At the WC level, NaBaAgHfS₄ (space group I-4) shows a V/N of 25 Å3/atom.

According to r²SCAN, LuGaB₂O₆ (space group R-3) (+1.5% biaxial strain in the (0001) plane) has a V/N of 10 Å3/atom.

At the r²SCAN level, Y₄Co₄InGa (space group C2) (no spin) shows a V/N of 19 Å3/atom.

Experimentally, CuAlS2 (I-42d) has a volume of 18.38 Å³/atom (diffraction). At the HSE06 level, CuAlS₂ (copper aluminum disulfide) (space group R3m) shows a V/N of 17 Å3/atom.